How well do first-principles methods describe C4H10N4O2 (P21/c)?

Volume
- measured: 8.16 Å³/atom (173 K, diffraction)
- calculated, rVV10: 7.987 Å³/atom
- calculated, r2SCAN+D3(BJ)-ATM: 7.888 Å³/atom
- calculated, r2SCAN+rVV10: 7.74 Å³/atom
- calculated, HSE06+D3: 7.949 Å³/atom
- calculated, PET-MAD-S 1.6+D3(BJ) (machine-learned potential): 7.941 Å³/atom
- calculated, r2SCAN+D3(BJ): 7.808 Å³/atom